First-principles data

chalcopyrite CuGaS2 / MS2 / isotropic shear modulus: 36.9 GPa / isotropic Young's modulus: 96.6 GPa / isotropic Poisson's ratio: 0.309 / elastic constant C11: 114 GPa / elastic constant C12: 68.3 GPa / elastic constant C13: 69.4 GPa
MnAl2O4 spinel / LDA / isotropic shear modulus: 77.5 GPa / isotropic Young's modulus: 207 GPa / isotropic Poisson's ratio: 0.335 / elastic constant C11: 295 GPa / elastic constant C12: 166 GPa / elastic constant C13: 166 GPa [lab value: shear modulus 88.7 GPa (single crystal, Brillouin scattering), C11 271.3 GPa (single crystal, Brillouin scattering), C12 164.8 GPa (single crystal, Brillouin scattering)]
aluminate sodalite Ca4Al6WO16 (No. 217) / vdW-DF3-opt2 / isotropic shear modulus: 33.5 GPa / isotropic Young's modulus: 88.8 GPa / isotropic Poisson's ratio: 0.326 / elastic constant C11: 108 GPa / elastic constant C12: 73.7 GPa / elastic constant C13: 73.7 GPa
B3 H1 Li1 Na1 O8 Si1 (No. 14) / BLYP / isotropic shear modulus: 34.8 GPa / isotropic Young's modulus: 85.1 GPa / isotropic Poisson's ratio: 0.223 / elastic constant C11: 118 GPa / elastic constant C12: 21.9 GPa / elastic constant C13: 10.5 GPa
rock-salt CsF (Fm-3m) / r²SCAN+rVV10 / isotropic shear modulus: 11.2 GPa / isotropic Young's modulus: 29.8 GPa / isotropic Poisson's ratio: 0.329 / elastic constant C11: 59.5 GPa / elastic constant C12: 13.7 GPa / elastic constant C13: 13.7 GPa [lab value: shear modulus 9.61 GPa (NaCl structure, polycrystal, 298 K, Voigt-Reuss-Hill average of single-crystal constants, from single-crystal elastic constants), Young's modulus 25.41 GPa (NaCl structure, polycrystal, 298 K, Voigt-Reuss-Hill average of single-crystal constants, from single-crystal elastic constants), Poisson's ratio 0.318 (Voigt-Reuss-Hill average of Haussühl's measured elastic constants), C11 44.06 GPa (NaCl structure), C12 15.4 GPa (rocksalt)]
Ni3Sn4 (C2/m) / r²SCANh / isotropic shear modulus: 58.1 GPa / isotropic Young's modulus: 150 GPa / isotropic Poisson's ratio: 0.289 / elastic constant C11: 213 GPa / elastic constant C12: 76.6 GPa / elastic constant C13: 72.0 GPa [lab value: shear modulus 50 GPa (293 K, from Young's modulus and Poisson's ratio measured in compression), Young's modulus 135.3 GPa, Poisson's ratio 0.33 (monoclinic)]
B6 O1 (No. 166) / rev-vdW-DF2 / isotropic shear modulus: 206 GPa / isotropic Young's modulus: 475 GPa / isotropic Poisson's ratio: 0.154 / elastic constant C11: 585 GPa / elastic constant C12: 125 GPa / elastic constant C13: 52.4 GPa [lab value: shear modulus 204 GPa, Young's modulus 470 GPa (ceramic, 298 K, with <1% boron, extrapolated to zero porosity)]
Ca3Cr2Si3O12 garnet / rev-vdW-DF2 / isotropic shear modulus: 88.5 GPa / isotropic Young's modulus: 222 GPa / isotropic Poisson's ratio: 0.257 / elastic constant C11: 291 GPa / elastic constant C12: 83.4 GPa / elastic constant C13: 83.4 GPa [lab value: shear modulus 92 GPa (uvarovite, garnet, single crystal, 298 K), C11 304 GPa (uvarovite, garnet, single crystal, 298 K), C12 91 GPa (uvarovite, garnet, single crystal, 298 K)]
Ge3 O11 Pb5 (No. 143) / optB86b-vdW / isotropic shear modulus: 22.6 GPa / isotropic Young's modulus: 56.8 GPa / isotropic Poisson's ratio: 0.258 / elastic constant C11: 67.0 GPa / elastic constant C12: 24.9 GPa / elastic constant C13: 19.4 GPa [lab value: shear modulus 23.91 GPa (trigonal, single crystal, 298 K, Hill average of single-crystal constants, adiabatic, resonance), Poisson's ratio 0.248 (trigonal, single crystal, 298 K, Hill average of single-crystal constants, adiabatic, resonance), C11 68 GPa (298 K, ultrasonic), C12 25.2 GPa (298 K, ultrasonic pulse superposition), C13 18.9 GPa (298 K, ultrasonic)]
Ti2SnC MAX phase / HSE06+D3 / isotropic shear modulus: 119 GPa / isotropic Young's modulus: 290 GPa / isotropic Poisson's ratio: 0.214 / elastic constant C11: 321 GPa / elastic constant C12: 96.4 GPa / elastic constant C13: 89.6 GPa [lab value: shear modulus 83.9 GPa, Young's modulus 207.4 GPa, Poisson's ratio 0.24]
CsCl-type MgAg / OFR2 / isotropic shear modulus: 31.9 GPa / isotropic Young's modulus: 83.9 GPa / isotropic Poisson's ratio: 0.315 / elastic constant C11: 93.2 GPa / elastic constant C12: 66.5 GPa / elastic constant C13: 66.5 GPa [lab value: C11 84 GPa (B2, single crystal, 298 K), C12 56 GPa (B2, single crystal, 298 K)]
O3 Sc1 Sm1 (No. 62) / rVV10 / isotropic shear modulus: 83.2 GPa / isotropic Young's modulus: 214 GPa / isotropic Poisson's ratio: 0.285 / elastic constant C11: 289 GPa / elastic constant C12: 113 GPa / elastic constant C13: 122 GPa
B1 TaC / vdW-DF2 / isotropic shear modulus: 188 GPa / isotropic Young's modulus: 463 GPa / isotropic Poisson's ratio: 0.229 / elastic constant C11: 611 GPa / elastic constant C12: 122 GPa / elastic constant C13: 122 GPa [lab value: shear modulus 220 GPa (B1, 300 K), Young's modulus 560 GPa, Poisson's ratio 0.24 (face centered cubic), C11 550 GPa (B1, single crystal, neutron data), C12 150 GPa (B1, single crystal, neutron data)]
B6 Y1 (No. 221) / LAK / isotropic shear modulus: 84.2 GPa / isotropic Young's modulus: 218 GPa / isotropic Poisson's ratio: 0.296 / elastic constant C11: 480 GPa / elastic constant C12: 27.8 GPa / elastic constant C13: 27.8 GPa [lab value: Young's modulus 383 GPa]
chalcopyrite AgGaS2 (I-42d) / r²SCAN+rVV10 / isotropic shear modulus: 18.2 GPa / isotropic Young's modulus: 50.4 GPa / isotropic Poisson's ratio: 0.383 / elastic constant C11: 93.3 GPa / elastic constant C12: 64.4 GPa / elastic constant C13: 63.2 GPa [lab value: shear modulus 19 GPa, Young's modulus 52 GPa, Poisson's ratio 0.37, C11 87.9 GPa (tetragonal, single crystal, 298 K), C12 58.4 GPa (chalcopyrite, Brillouin scattering), C13 59.6 GPa (average of published measurements)]
pseudobrookite-type MgTi2O5 / optB88-vdW / isotropic shear modulus: 73.4 GPa / isotropic Young's modulus: 192 GPa / isotropic Poisson's ratio: 0.309 / elastic constant C11: 312 GPa / elastic constant C12: 150 GPa / elastic constant C13: 106 GPa [lab value: Young's modulus 250 GPa (298 K)]
skutterudite IrAs3 / PBE0 / isotropic shear modulus: 103 GPa / isotropic Young's modulus: 252 GPa / isotropic Poisson's ratio: 0.226 / elastic constant C11: 300 GPa / elastic constant C12: 79.3 GPa / elastic constant C13: 79.3 GPa
γ-Ni2SiO4 / r²SCAN+D4 / isotropic shear modulus: 110 GPa / isotropic Young's modulus: 286 GPa / isotropic Poisson's ratio: 0.299 / elastic constant C11: 391 GPa / elastic constant C12: 160 GPa / elastic constant C13: 160 GPa [lab value: shear modulus 106 GPa (spinel, single crystal, 298 K), C11 366 GPa (spinel, single crystal, 298 K), C12 155 GPa (spinel, single crystal, 298 K); Ni2SiO4 (olivine, Pnma): Poisson's ratio 0.29 (single crystal, 298 K, Hill average of single-crystal constants, Brillouin scattering)]
cubic Laves phase NbCr2 / LDA / isotropic shear modulus: 59.1 GPa / isotropic Young's modulus: 165 GPa / isotropic Poisson's ratio: 0.394 / elastic constant C11: 330 GPa / elastic constant C12: 225 GPa / elastic constant C13: 225 GPa [lab value: shear modulus 81.7 GPa (experiment quoted from Thoma et al. 1997), Young's modulus 220 GPa (Laves), Poisson's ratio 0.32 (experiment quoted from Thoma et al. 1997)]
C2 Ce1 Ni1 (No. 38) / vdW-DF-cx / isotropic shear modulus: 66.6 GPa / isotropic Young's modulus: 176 GPa / isotropic Poisson's ratio: 0.324 / elastic constant C11: 201 GPa / elastic constant C12: 86.2 GPa / elastic constant C13: 123 GPa
B4 Li2 O7 (No. 110) / r²SCAN+D3 / isotropic shear modulus: 47.5 GPa / isotropic Young's modulus: 105 GPa / isotropic Poisson's ratio: 0.103 / elastic constant C11: 139 GPa / elastic constant C12: -5.8 GPa / elastic constant C13: 26.8 GPa [lab value: C11 127.6 GPa (single crystal, 298 K, plate resonance), C12 1.1 GPa, C13 32 GPa (single crystal, 298 K, plate resonance)]
orthorhombic CoP / HSEsol / isotropic shear modulus: 134 GPa / isotropic Young's modulus: 335 GPa / isotropic Poisson's ratio: 0.252 / elastic constant C11: 438 GPa / elastic constant C12: 136 GPa / elastic constant C13: 107 GPa
γ-CuBr (No. 216) / r²SCAN0 / isotropic shear modulus: 11.1 GPa / isotropic Young's modulus: 30.8 GPa / isotropic Poisson's ratio: 0.387 / elastic constant C11: 53.5 GPa / elastic constant C12: 41.3 GPa / elastic constant C13: 41.3 GPa [lab value: C11 43.5 GPa, C12 34.9 GPa]
δ-MoN (P63mc) / revPBE / isotropic shear modulus: 203 GPa / isotropic Young's modulus: 503 GPa / isotropic Poisson's ratio: 0.238 / elastic constant C11: 516 GPa / elastic constant C12: 176 GPa / elastic constant C13: 207 GPa [lab value: shear modulus 190 GPa (ultrasonic sound velocities)]
V2AlC MAX phase (P63/mmc) / r²SCAN+D3 / isotropic shear modulus: 144 GPa / isotropic Young's modulus: 345 GPa / isotropic Poisson's ratio: 0.203 / elastic constant C11: 366 GPa / elastic constant C12: 94.5 GPa / elastic constant C13: 116 GPa [lab value: shear modulus 116 GPa (polycrystal, ultrasonic speeds of sound), Young's modulus 235 GPa, Poisson's ratio 0.2 (211 MAX phase)]
B2 YMg (No. 221) / rev-vdW-DF2 / isotropic shear modulus: 21.1 GPa / isotropic Young's modulus: 54.1 GPa / isotropic Poisson's ratio: 0.282 / elastic constant C11: 52.2 GPa / elastic constant C12: 35.9 GPa / elastic constant C13: 35.9 GPa [lab value: shear modulus 26.8 GPa (Voigt average from measured stiffnesses), C11 53.3 GPa, C12 36.4 GPa]
C1 Ge1 V2 (No. 194) / BEEF-vdW / isotropic shear modulus: 101 GPa / isotropic Young's modulus: 256 GPa / isotropic Poisson's ratio: 0.261 / elastic constant C11: 286 GPa / elastic constant C12: 116 GPa / elastic constant C13: 130 GPa
TmPO4 (I41/amd) / HSEsol / isotropic shear modulus: 77.3 GPa / isotropic Young's modulus: 201 GPa / isotropic Poisson's ratio: 0.302 / elastic constant C11: 318 GPa / elastic constant C12: 36.0 GPa / elastic constant C13: 110 GPa [lab value: Young's modulus 162 GPa (polycrystal, 98% dense), Poisson's ratio 0.303 (polycrystal, 98% dense)]
zincblende GaSb (No. 216) / BLYP / isotropic shear modulus: 26.5 GPa / isotropic Young's modulus: 63.7 GPa / isotropic Poisson's ratio: 0.201 / elastic constant C11: 61.1 GPa / elastic constant C12: 22.7 GPa / elastic constant C13: 22.7 GPa [lab value: shear modulus 35.4 GPa (zincblende, isotropic polycrystal average), Young's modulus 76 GPa (sphalerite), Poisson's ratio 0.248 (isotropic average of measured elastic constants), C11 88.39 GPa (single crystal, 298 K), C12 40.33 GPa (cubic, single crystal, 298 K)]
CaSnO3 (Pnma) / PBE0 / isotropic shear modulus: 90.6 GPa / isotropic Young's modulus: 230 GPa / isotropic Poisson's ratio: 0.272 / elastic constant C11: 308 GPa / elastic constant C12: 104 GPa / elastic constant C13: 120 GPa [lab value: shear modulus 88 GPa (powder, ultrasonic interferometry)]
chalcopyrite ZnGeAs2 / PBE+D3 / isotropic shear modulus: 39.2 GPa / isotropic Young's modulus: 98.4 GPa / isotropic Poisson's ratio: 0.255 / elastic constant C11: 102 GPa / elastic constant C12: 49.2 GPa / elastic constant C13: 49.5 GPa
zircon GdVO4 / RPBE / isotropic shear modulus: 42.2 GPa / isotropic Young's modulus: 112 GPa / isotropic Poisson's ratio: 0.324 / elastic constant C11: 181 GPa / elastic constant C12: 34.6 GPa / elastic constant C13: 72.8 GPa